DFT results

When Al-site Li in aluminium antimonide (1 in 27) is calculated with r²SCAN (remark: doubtful: the moment doesn't fit the electron count, so bands are partly filled on this k-mesh), the theoretical largest spacing between adjacent energy levels near the Fermi level is 1.333 eV and the theoretical energy gap between occupied and unoccupied states is 0.000 eV. In the lab, undoped AlSb (zincblende, F-43m) shows a band gap of 1.58 eV (300 K). We ran B3PW91 on Hf substituting for V in zircon-type ScVO4 (I41/amd) (1 in 8) and found that its theoretical largest spacing between adjacent energy levels near the Fermi level is 3.583 eV, its theoretical energy gap between occupied and unoccupied states is 0.806 eV, its total magnetic moment per cell is 1 μB and its largest atomic spin magnetic moment is 0.168 μB. Experiment gives undoped ScVO4 (I41/amd) an optical gap of 3.49 eV (77 K, lowest band of the luminescence excitation spectrum). We ran HSE on S-site As (site 2 of 2) in Ag₂ZnSnS₃Te (#1) (1 in 15) and found that its theoretical largest spacing between adjacent energy levels near the Fermi level is 0.713 eV and its theoretical energy gap between occupied and unoccupied states is 0.000 eV. We ran HSE on a neutral Br monovacancy in K₃OBr (#127) (30-atom cell) and found that its theoretical largest spacing between adjacent energy levels near the Fermi level is 0.872 eV, its theoretical energy gap between occupied and unoccupied states is 0.396 eV, its total magnetic moment per cell is 1 μB and its largest atomic spin magnetic moment is 0.014 μB. When Al₄PAs₃ (#156) is calculated with HSE, the theoretical largest spacing between adjacent energy levels near the Fermi level is 2.363 eV and the theoretical energy gap between occupied and unoccupied states is 2.363 eV. When W-site Cr (next to 6 S) in WMoS₂Se₂ (#187) (1 in 6) is calculated with PBE0 (remark: doubtful), the theoretical largest spacing between adjacent energy levels near the Fermi level is 0.630 eV. Experiment gives WMoS2Se2 (alloy, P63/mmc) an optical gap of 1.74 eV (nanostructure, UV-Vis absorbance). We ran vdW-DF-cx on Se substituting for S (site 2 of 4) in SnPtS4 (P3m1) (1 in 16) and found that its theoretical largest spacing between adjacent energy levels near the Fermi level is 0.622 eV and its theoretical energy gap between occupied and unoccupied states is 0.622 eV. We ran HSE12 on C-site B in K₂PtC₆N₆ (#162) (1 in 18) and found that its theoretical largest spacing between adjacent energy levels near the Fermi level is 3.743 eV, its theoretical energy gap between occupied and unoccupied states is 3.280 eV, its total magnetic moment per cell is 1 μB and its largest atomic spin magnetic moment is 0.394 μB.